Calculated properties

[GGA-PBEsol] rhombohedral BaHgO2 in R-3m, No. 166 (remark: doubtful): lattice thermal conductivity (κxx + κyy + κzz)/3 at room temperature = 6.730 W m⁻¹ K⁻¹, c-axis lattice thermal conductivity at room temperature = 8.651 W m⁻¹ K⁻¹, lattice thermal conductivity (κxx + κyy + κzz)/3 at room temperature with one isotope per element = 6.761 W m⁻¹ K⁻¹
[MACE-MPA-0 (machine-learned potential)] B2 NiGa in Pm-3m, No. 221: arithmetic mean of the Voigt and Reuss shear moduli = 35.33 GPa, isotropic Young's modulus in the Voigt–Reuss–Hill (VRH) scheme = 98.48 GPa, elastic stiffness coefficient c11 = 168.4 GPa, elastic stiffness coefficient c12 = 147.4 GPa, elastic stiffness coefficient c44 = 74.63 GPa, polycrystalline Poisson's ratio ν (Hill average) = 0.394
[DFT-LDA] D022 VPt3: magnetic moment per atom = 0.00 Bohr magnetons per atom [experiment: saturation moment per atom 0.025 μB (4.2 K, high-field magnetization to 150 kOe)]
[PET-OMat-S (machine-learned potential)] Zr2HfC in P63/mmc: average volume per atom = 18.5 Å^3/atom
[r²SCAN] cubic MoAl3 in Pm-3m, No. 221 (remark: doubtful: the cell is unstable against strain in DFT): B0 = 134 GPa
[SCAN] CsCl-type ScCd: DOS near EF (about ±0.2 eV) = 0.721 states/eV per atom, mean Fermi velocity ⟨vF⟩ = 4.691 10⁵ m/s
[GGA-PBEsol] rock-salt YSe in Fm-3m (remark: without LO-TO splitting): ω_max(Γ) = 213 cm-1
[RPBE] trigonal RuCu2Al in P-3m1, No. 164: DOS near EF (about ±0.2 eV) = 0.868 states/eV per atom
[GGA-PBE] CaPd2As2 in I4/mmm, on the lattice of SrPd2As2: DOS near EF (about ±0.2 eV) = 0.397 states/eV per atom
[GGA-PBEsol] tetragonal IrPtAg2 in P4/mmm, No. 123: DOS near EF (about ±0.2 eV) = 1.177 states/eV per atom, mean Fermi velocity ⟨vF⟩ = 3.573 10⁵ m/s, degree of spin polarisation around EF = -3.06 %, arithmetic mean of the Voigt and Reuss shear moduli = 50.08 GPa, isotropic Young's modulus in the Voigt–Reuss–Hill (VRH) scheme = 138.8 GPa, elastic stiffness coefficient c11 = 332.5 GPa
[GGA-PBE] kotulskite (palladium monotelluride) in P6_3/mmc, No. 194, +1.5% biaxial strain in (0001), no Poisson relaxation: DOS near EF (about ±0.2 eV) = 0.507 states/eV per atom, mean Fermi velocity ⟨vF⟩ = 5.917 10⁵ m/s
[PET-MAD-S 1.6 (machine-learned potential)] rhombohedral ordered Mg0.5Zn0.5O in R3m, No. 160: average volume per atom = 11.8 Å^3/atom
[PET-OMAD-S (machine-learned potential)] trigonal GaAl2PSb2 in P3m1, No. 156: average volume per atom = 25.8 Å^3/atom
[GGA-PBEsol] rock-salt LaS in Fm-3m, -2% biaxial strain in the (001) plane: resistivity–mean free path product in the basal plane = 10.56 10⁻¹⁶ Ω m², ρ × λ parallel to the c axis = 11.42 10⁻¹⁶ Ω m², total energy per atom referenced to zero strain = 15.95 meV per atom, average of the two in-plane principal stresses (tension taken as positive) = -5.516 GPa
[DFT-LDA] cubic YCdPb in F-43m, No. 216: formation enthalpy = -0.24 eV per atom
[GGA-PBEsol] orthorhombic WMoIrPt in Pmm2, No. 25, same cell size and shape as WMoIrCu: intrinsic resistivity at 300 K = 9.4 μΩ cm